1. monoclinic Mg2ZnCl6 (C2/m), biaxial ε_∥ = -1%, (001) plane: PBE+D3(BJ) volume 21.5 Å³/atom
2. Hf2ZrGeO8 (Pmm2): DFT-PBE volume 11.2 Å³/atom
3. Hf3ZrO8 (P-4m2), +3% biaxial strain in the (110) plane: GLLB-SC mean electron effective mass 1.15 m_e
4. monoclinic NbWMo2 (P2/m), biaxial ε_∥ = -1%, (001) plane: DFT-PBE lattice constant a 2.744 Å, lattice constant b 4.462 Å, lattice constant c 5.368 Å, density 12.00 g/cm³, mean distance to the nearest neighbour 2.741 Å, shortest distance from Nb to its first shell of neighbours 2.744 Å
5. Hg3Sb2P4 (P-43m): r2SCAN+rVV10 (remark: doubtful) density of states within about 0.2 eV of the Fermi level 0.141 states/eV per atom
6. Co (Fm-3m): DFT (r2SCAN) elastic Debye temperature 511.0 K; vs lab value: Debye temperature 410 K (cubic)
7. tetragonal SrAl2SnO6 (I-42m): SCAN calculated smallest direct gap 1.388 eV
8. C-type Y2O3: MACE-MPA-0 (machine-learned potential) volume 15.3 Å³/atom; vs lab value: volume 14.87 Å³/atom (diffraction)
9. orthorhombic CoNiGeSi (Pmn21): DFT (r2SCAN) density of states within about 0.2 eV of the Fermi level 0.315 states/eV per atom
10. rhombohedral ScGaAl2O6 (R3): DFT-PBE bulk modulus 202 GPa
11. Mg2CdZnSe4 (P3m1): BLYP+D3(BJ) hole mass (harmonic mean over directions) 0.433 m_e, shear modulus (Hill average) 15.54 GPa, Young's modulus (Hill average) 42.54 GPa, elastic constant C11 75.74 GPa, elastic constant C12 45.27 GPa
12. hexagonal CdS (P63mc): DFT (r2SCAN) mean electron effective mass 0.16 m_e; vs lab value: CdS (phase not stated): electron mass 0.204 m_e (300 K, zincblende and wurtzite not distinguished)
13. wurtzite AlN (P63mc), biaxial ε_∥ = +0.75%, (0001) plane: DFT (r2SCAN) volume 10.5 Å³/atom; vs lab value: unstrained AlN (P63mc): volume 10.43 Å³/atom (diffraction)
14. monoclinic V2WCN2 (Pm), using the Ta2WCN2 cell parameters: SCAN density of states within about 0.2 eV of the Fermi level 0.324 states/eV per atom
15. orthorhombic Ti2SiGe (Pmmm): PET-MAD-S 1.6 (machine-learned potential) bulk modulus 125 GPa
16. zinc-blende InP (F-43m): DFT-PBEsol volume 25.4 Å³/atom; vs lab value: volume 25.41 Å³/atom (diffraction)
17. hexagonal BiNbTe4 (P-6m2): DFT-PBEsol density of states within about 0.2 eV of the Fermi level 0.858 states/eV per atom
18. trigonal Te (P3221), +0.8% biaxial strain in the (0001) plane: rev-vdW-DF2 (remark: without LO-TO splitting) highest zone-center phonon frequency 126 cm-1; vs lab value: unstrained Te (crystalline tellurium (helical chains), P3121): highest zone-centre phonon 144 cm⁻¹ (Raman spectroscopy)
19. rhombohedral PtTe (R-3m), biaxial ε_∥ = -2.4%, (10-10) plane: r2SCAN+D3(BJ) density of states within about 0.2 eV of the Fermi level 0.444 states/eV per atom, mean Fermi velocity 8.554 10⁵ m/s, energy relative to the unstrained cell 8.371 meV/atom, mean in-plane stress, positive in tension -2.401 GPa
20. wurtzite AlP, under an applied pressure of 4 GPa: DFT-PBEsol static dielectric constant 10.5; vs lab value: AlP (zincblende, F-43m) at ambient pressure: static permittivity 9.8
21. orthorhombic LiAlZr2O6 (Pmm2): LAK mean electron effective mass 0.55 m_e
22. orthorhombic YHO2 (Pnma): DFT-PBE density 4.135 g/cm³, mean distance to the nearest neighbour 1.500 Å, lattice constant a 10.95 Å, lattice constant b 3.535 Å, lattice constant c 5.058 Å, mean distance from the Y site to its 6 nearest neighbours 2.304 Å
23. GaSe, atomically thin sheet, isotropic in-plane strain of +1.5%: vdW-DF2 electron affinity 5.07 eV
24. In2Al3NP4 (R3m), at 4 GPa: DFT-PBEsol lattice constant a 3.774 Å, lattice constant c 46.98 Å, density 3.855 g/cm³, mean distance to the nearest neighbour 2.252 Å, shortest distance from Al to its first shell of neighbours 1.870 Å, longest distance from Al to its first shell of neighbours 2.329 Å